{"formula": "IrCu3", "sg": "Pmm2", "xc": "WC", "electronic density of states near the Fermi level (within about 0.2 eV) [states/eV per atom]": 0.676, "Fermi-surface average of v_F [10⁵ m/s]": 3.928}
{"formula": "Na3HI2", "sg": "P4/mmm", "xc": "PBE+D3", "heat of formation [eV atom⁻¹]": -0.97}
{"formula": "SnPbSi2Ge4", "sg": "I-4", "case": "-2% biaxial strain in the (001) plane", "xc": "r2SCAN", "E_strain [meV atom⁻¹]": 7.729, "average of the two in-plane principal stresses (tension taken as positive) [GPa]": -2.434}
{"formula": "Y2MnNiO6", "sg": "P-6m2", "xc": "MACE-MPA-0 (machine-learned potential)", "atomic volume [A^3/atom]": 12.9}
{"formula": "Ga4TeSe3", "sg": "P3m1", "case": "-1.2% uniaxial strain parallel to [11-20]", "xc": "SevenNet-l3i5+D3(BJ) (machine-learned potential)", "E_strain [meV atom⁻¹]": 0.587, "uniaxial stress (+ tensile, − compressive) [GPa]": -0.600}
{"formula": "Tl4Ga4SSe7", "sg": "P3m1", "case": "at a pressure of 2 GPa", "xc": "rev-vdW-DF2", "crystal density [g/cm3]": 6.763, "mean NN distance [Å]": 2.568, "Tl-site bond distance averaged over the first neighbor shell [Å]": 2.660}
{"formula": "BaPb2As2O8", "sg": "P1", "case": "(010) biaxial strain, ε = +2%", "xc": "SevenNet-l3i5 (machine-learned potential)", "E_strain [meV atom⁻¹]": 3.079, "average of the two in-plane principal stresses (tension taken as positive) [GPa]": 1.437}
{"formula": "vacancy-ordered double perovskite Cs2PbCl6", "case": "+2.25% uniaxial strain parallel to [111]", "xc": "MACE-MPA-0 (machine-learned potential)", "E_strain [meV atom⁻¹]": 0.662, "uniaxial stress (+ tensile, − compressive) [GPa]": 0.262}
{"formula": "Sr2PdO3", "sg": "Immm", "case": "(001) biaxial strain, ε = +1.2%", "xc": "PBE", "lattice parameter along the a axis [Å]": 3.629, "lattice parameter b [Å]": 4.081, "c [Å]": 12.82, "crystal density [g/cm3]": 5.768, "mean NN distance [Å]": 2.189, "minimum first-shell distance around Sr [Å]": 2.466, "measured": "Sr2PdO3 (Immm): a = 3.544, b = 3.97, c = 12.84 Å (diffraction, on the paper's own axes); unstrained Sr2PdO3 (Immm): density 6.06 g/cm³ (X-ray density, X-ray powder diffraction)"}
{"formula": "Mg8S4Se3Te", "sg": "P3m1", "case": "ε_biax = +2.25% in the (0001) plane, all other strains zero", "xc": "PBE", "electron band mass [m0]": 0.22}
{"formula": "Ba2SrTi3O9", "sg": "P4mm", "xc": "PBE", "min. optical phonon freq. at Γ (imag. as negative) [1/cm]": -104.1}
{"formula": "θ-Al2O3", "sg": "C2/m", "case": "+0.5% uniaxial strain along [010]", "xc": "rigid-ion Morse (force field)", "min. optical phonon freq. at Γ (imag. as negative) [1/cm]": 179.0}
{"formula": "AgCrS2", "sg": "R3m", "case": "(0001) biaxial strain, ε = +2%", "xc": "PET-OMat-S (machine-learned potential)", "atomic volume [A^3/atom]": 19.0, "measured": "unstrained AgCrS2 (R3m): volume 17.93 Å³/atom (4 K, diffraction)"}
{"formula": "RbSnF3", "sg": "Pm-3m", "xc": "PBEsol", "remark": "without LO-TO splitting", "highest phonon wavenumber at q = 0 (without LO–TO splitting) [1/cm]": 119}
{"formula": "ZnS", "sg": "P63mc", "xc": "PBEsol", "atomic volume [A^3/atom]": 19.2, "measured": "volume 19.78 Å³/atom (16-layer polytype, diffraction)"}
{"formula": "WPI", "case": "2D slab, -3% equibiaxial in-plane strain", "xc": "PBE", "electronic density of states near the Fermi level (within about 0.2 eV) [states/eV per atom]": 0.683, "E_strain [meV atom⁻¹]": 22.23, "average in-plane stress (tensile positive) [N/m]": -3.529}
{"formula": "wurtzite ZnSe", "xc": "PBEsol", "remark": "without LO-TO splitting", "highest phonon wavenumber at q = 0 (without LO–TO splitting) [1/cm]": 213, "measured": "ZnSe (zinc blende, F-43m): highest zone-centre phonon 205 cm⁻¹ (powder, 300 K, Raman scattering)"}
{"formula": "Ta3V3B8", "sg": "Cm", "xc": "MACE-MPA-0 (machine-learned potential)", "atomic volume [A^3/atom]": 9.6}
{"formula": "Al2AsSb", "sg": "R3m", "case": "(11-20) biaxial strain, ε = -1%", "xc": "PBE", "calculated energy band gap [eV]": 0.39}
{"formula": "HfZrTi2O8", "sg": "C2/m", "case": "-2.25% uniaxial deformation along [001], cell otherwise fixed", "xc": "PBE", "E_strain [meV atom⁻¹]": 5.264, "uniaxial stress (+ tensile, − compressive) [GPa]": -6.074}
{"formula": "Eu2SSe", "sg": "R-3m", "xc": "PBEsol", "magnetic moment [Bohr magnetons per atom]": 3.49}
{"formula": "In2GaAs2Sb", "sg": "P3m1", "xc": "r2SCAN+rVV10", "electronic density of states near the Fermi level (within about 0.2 eV) [states/eV per atom]": 0.047}
{"formula": "BiSbSe3", "case": "2D slab, +2% equibiaxial in-plane strain", "xc": "HSE06", "calculated direct band gap [eV]": 1.435}
{"formula": "SiAl2", "sg": "I4/mmm", "xc": "PBEsol", "electronic density of states near the Fermi level (within about 0.2 eV) [states/eV per atom]": 0.406}
{"formula": "Ge", "sg": "P4_32_12", "xc": "MACE-MPA-0 (machine-learned potential)", "atomic volume [A^3/atom]": 22.0, "measured": "volume 20.45 Å³/atom (diffraction)"}
{"formula": "BaTiO3", "sg": "Pm", "xc": "rigid-ion Morse (force field)", "remark": "doubtful", "atomic volume [A^3/atom]": 12.8, "measured": "BaTiO3 (R3m): volume 12.84 Å³/atom (diffraction)"}
{"formula": "Sn2PbSi", "sg": "R3m", "xc": "PBEsol", "heat of formation [eV atom⁻¹]": 0.24}
{"formula": "simple cubic Bi", "sg": "Pm-3m", "xc": "r2SCAN", "c44 [GPa]": 7.74, "Hill-averaged Poisson ratio": 0.324, "measured": "Bi (R-3m): Poisson's ratio 0.33 (293 K, isotropic solid)"}
{"formula": "Ba2TiRuO6", "sg": "P4/mmm", "case": "-3% biaxial strain in the (001) plane", "xc": "PBEsol", "electronic density of states near the Fermi level (within about 0.2 eV) [states/eV per atom]": 0.332, "largest atomic spin magnetic moment [μB]": 0.001, "average of the two in-plane principal stresses (tension taken as positive) [GPa]": -13.37}
{"formula": "MgCd3Zn2S6", "sg": "P3m1", "xc": "PBE", "atomic volume [A^3/atom]": 23.5}
{"formula": "antifluorite Mg2Sn", "case": "at a pressure of 4.5 GPa", "xc": "r2SCAN", "atomic volume [A^3/atom]": 23.6, "measured": "Mg2Sn (Fm-3m) at ambient pressure: volume 25.73 Å³/atom (diffraction)"}
{"formula": "Sr2NbSnO6", "sg": "P4/mmm", "xc": "PBE", "electronic density of states near the Fermi level (within about 0.2 eV) [states/eV per atom]": 0.206}